Simulation summary

| Compound | Space group | Method | R2SCAN gap with the coupling [eV] | experiment |
|---|---|---|---|---|
| ZnCN2 | I-42d | r2SCAN + SOC | 3.86 | band gap 4.32 eV (indirect gap) |
| double perovskite LiSr2ReO6 | I4/m | r2SCAN + SOC | 2.31 | - |
| beta-AgVO3 | Cm | r2SCAN + SOC | 1.72 | - |
| Sr(HF2)2 | Fddd | r2SCAN + SOC | 8.32 | - |
| KBi3O4Cl2 | Cmcm | r2SCAN + SOC | 2.81 | - |
| Rb2PbSi2O7 | C2/c | r2SCAN + SOC | 2.67 | - |
| In2WO6 | P212121 | r2SCAN + SOC | 3.10 | - |
| C5H3AgN6 | P21/c | r2SCAN + SOC | 1.42 | - |